First-principles data

Task: estimate the r2SCAN+rVV10 result for Cs2Sn(NH2)6 (space group P-3).
Answer: electron DOS mass m<sub>de</sub> 0.37 m₀, effective density of states at the conduction band edge at 300 K 5.7e+18 per cm³, energy separation to the next conduction band 1.71 eV, hole effective mass 3.1 m₀, m*<sub>DOS</sub>,h 7.4 m₀ and N<sub>v</sub> at 300 K 5.1e+20 per cm³

Task: estimate the HSE06 result for C<sub>4</sub>H<sub>8</sub>AgNO<sub>2</sub>S (space group P2<sub>1</sub>2<sub>1</sub>2<sub>1</sub>).
Answer: theoretical minimum vertical gap between the valence and conduction bands 4.94 eV and theoretical band gap with SOC 4.86 eV

Q: What does r2SCAN give for Hf3AgN (space group Cmcm)?
A: The mean Bader effective charge Q<sub>B</sub> of Hf is 1.30 e, the mean Bader effective charge Q<sub>B</sub> of Ag is -1.84 e and the mean Bader effective charge Q<sub>B</sub> of N is -2.05 e.

Q: What does r2SCAN+rVV10 give for Cd<sub>3</sub>PI<sub>2</sub>Cl (space group Pm)?
A: The conduction-band effective mass 7° off the bc-plane normal is 0.23 m₀, the electron effective mass along the b axis is 0.24 m₀ and the m<sub>e</sub>* at 7° from c is 0.29 m₀.

Task: estimate the r2SCAN+rVV10 result for PaOSCl (space group R3m).
Answer: distance to the convex hull 8 meV atom⁻¹, cohesive energy 6.17 eV atom⁻¹, mass per unit volume 6.27 g/cm^3 and ΔH<sub>f</sub> (incl. SOC) -2.665 eV atom⁻¹

Task: estimate the r2SCAN+U+rVV10 result for InSnVF<sub>6</sub> (space group P1).
Answer: formation energy from the elements -2.6 eV atom⁻¹

Task: estimate the r2SCAN result for Y<sub>6</sub>Co<sub>2</sub>Ag (space group Immm).
Answer: formation energy from the elements -0.1 eV atom⁻¹

In experiments on Ni0.5Pt0.5 (alloy, Fm-3m), the saturation moment per atom is 0.22 μB (average moment per atom).
Task: estimate the r2SCAN result for NiPt (space group Cmcm).
Answer: magnetisation μ<sub>0M</sub> 0.59 T and P(E<sub>F</sub>) -72 %

Q: What does HSE06 give for Cs2BeO2 (space group P21/c)?
A: The theoretical bandgap is 4.1 eV.

Q: What does r2SCAN+rVV10 shifted to the HSE06 gap give for Rb<sub>2</sub>Ga<sub>2</sub>Sb<sub>2</sub>Se (space group C2/m)?
A: The theoretical absorption edge offset above E<sub>g</sub> is 0.34 eV, the absorption threshold for vertical transitions at α = 10 μm⁻¹ is 1.73 eV, the α<sub>direct</sub> at λ = 589 nm is 21 per μm and the ideal PCE at 0.5 μm absorber thickness (direct transitions only) is 11.2 %.

Task: estimate the r2SCAN+rVV10 result for LaY6Te8 (space group Fm-3m).
Answer: K<sub>0</sub> 58 GPa

Q: What does r2SCAN give for strontium tantalum oxynitride (space group Cc)?
A: The K<sub>0</sub> is 163 GPa.

Q: What does r2SCAN shifted to the HSE06 gap give for Na<sub>2</sub>YWO<sub>4</sub>(PO<sub>4</sub>) (space group Ibca)?
A: The refractive index for 589 nm light polarised parallel to the a-axis is 1.71, the refractive index n along [010] at λ = 589 nm is 1.75 and the refractive index for 589 nm light polarised parallel to the c-axis is 1.71.

Task: estimate the r2SCAN result for Y4Ni2GaGe4 (space group C2/m).
Answer: Re ε<sub>r</sub> at 633 nm wavelength 4.1 and imaginary relative permittivity (2nk) at 633 nm 20

Q: What does r2SCAN shifted to the HSE06 gap give for In<sub>2</sub>O(PO<sub>4</sub>) (space group P-1)?
A: The absorption threshold for vertical transitions at α = 1 μm⁻¹ is 3.59 eV, the theoretical absorption edge offset above E<sub>g</sub> is 0.25 eV, the absorption threshold for vertical transitions at α = 10 μm⁻¹ is 3.64 eV, the α<sub>direct</sub> at λ = 589 nm is 0.00 per μm and the ideal PCE at 0.5 μm absorber thickness (direct transitions only) is 0.8 %.

Task: estimate the HSE06 result for LaYCo2Sn2C (space group Cm).
Answer: theoretical bandgap 0.0 eV